Calculated properties

ZnNb₂Se₄ [C2/m] / DFT-r2SCAN / bulk modulus B0: 81 GPa
Mo₃Co₂N [P4₁32] / DFT-r2SCAN / mean atomic volume: 12.2 Å³/atom [lab value: volume 12.34 Å³/atom (diffraction)]
Sr₂LaSbO₆ [R3̄] / DFT-r2SCAN / magnitude of CQ(La): 56.4 MHz / highest La NQR frequency: 12.1 MHz / principal EFG component Vzz at the Sb site: -0.63 ×10²¹ V/m² / EFG asymmetry parameter η at the Sb site: 0.00 / magnitude of CQ(Sb): 8.26 MHz / highest Sb NQR frequency: 2.48 MHz
Pt₆ZnAl [P4/mmm] / DFT-r2SCAN / bulk modulus B0: 242 GPa
PtTi₂Te₆ [P3̄1m] / DFT-HSE06 / computed band gap with SOC: 0.00 eV
RbLuNiO₃ [Cmcm] / r2SCAN+U / closest Ni–O contact distance: 1.91 Å / closest Lu–O contact distance: 2.23 Å / closest Rb–O contact distance: 2.97 Å
C₁₂H₁₂N₂O₅ [P1̄] / r2SCAN with spin–orbit coupling / SOC-induced valence-band spin splitting: 0.00 meV / valence-band linear Rashba/Dresselhaus spin-splitting coefficient: 0.00 eV Å / magnitude of the conduction-band spin splitting: 0.00 meV / conduction-band spin-splitting coefficient α: 0.00 eV Å
Ga4Bi [Imma] / DFT-r2SCAN (remark: elastically unstable) / C44: 16.8 GPa / C55: -2.0 GPa / C66: 21.9 GPa
RaTc₂P₂ [I4/mmm] / DFT-r2SCAN / reflectance at 450 nm: 31 % / reflectance at 550 nm: 39 % / reflectance at 633 nm: 47 % / reflectance at 650 nm: 48 %
Na₄LiV₃O₈ [C2/m] / r2SCAN+U shifted to the HSE06 gap / n∞: 2.10 / high-frequency dielectric constant: 4.41 / RI at 589 nm: 2.37 / static electronic birefringence: 0.339 / birefringence value (Δn) at λ = 589 nm: 0.781 / direct-transition absorption onset at α = 1 × 10⁴ cm⁻¹: 2.20 eV
ZrTi₅Ir₆ [Immm] / DFT-r2SCAN / closest Ti–Ir contact distance: 2.60 Å / closest Zr–Ir contact distance: 2.83 Å
V₃FeRh₂ [Cmmm] / DFT-r2SCAN / heat of formation: -0.22 eV atom⁻¹